Task: estimate the r²SCAN result for monoclinic AlBO3 (aluminium orthoborate) [C2/c, monoclinic].
Answer: incompressibility 266 GPa
When AlBO3 (R-3c) is measured, the bulk modulus is 207.2 GPa (synchrotron powder XRD in a diamond anvil cell at room temperature).

Task: estimate the r²SCAN result for LaRe4Si2 [Cmmm].
Answer: cell volume per atom 17 Å³/atom

Task: estimate the r²SCAN result for orthorhombic LuNiGe2 [Cmcm, orthorhombic].
Answer: incompressibility 113 GPa

Q: What does r²SCAN+U give for rhombohedral InCrO2 [R-3m, rhombohedral]?
A: The cell volume per atom is 13 Å³/atom.

Task: estimate the PBEsol result for monoclinic TlNO2 (thallous nitrite) [P2_1, monoclinic].
Answer: cell volume per atom 17 Å³/atom

Task: estimate the r²SCAN+rVV10 result for triclinic NiSe3I2 [P-1, triclinic].
Answer: cell volume per atom 29 Å³/atom

Q: What does r²SCAN+rVV10 give for orthorhombic Cs2CdBr4 (caesium tetrabromocadmate) [Pnma, orthorhombic]?
A: The calculated direct gap E_g^dir is 3.85 eV.

Q: What does r²SCAN+rVV10 give for orthorhombic U2OSe2 [Pnma, orthorhombic]?
A: The mass density is 9.31 g/cm3, the energy above the convex hull of competing phases is 55 meV per atom, the cohesion energy is 6.26 eV atom⁻¹ and the N(E_F) is 0.05 per eV per atom.